Computed values

PBE+U gives InVSi₂O₆ in C2/c, #15 a lattice constant a of 9.971 angstrom, a length of lattice vector b of 9.326 angstrom, a cell length c of 5.457 angstrom and an interaxial angle β in the conventional cell of 103.7 °.
PBE+U predicts that Gd₃Ni₆Al₂ in Im-3m, #229 has a lattice constant a of 8.971 angstrom. In experiments on it, a = 8.974 Å (diffraction).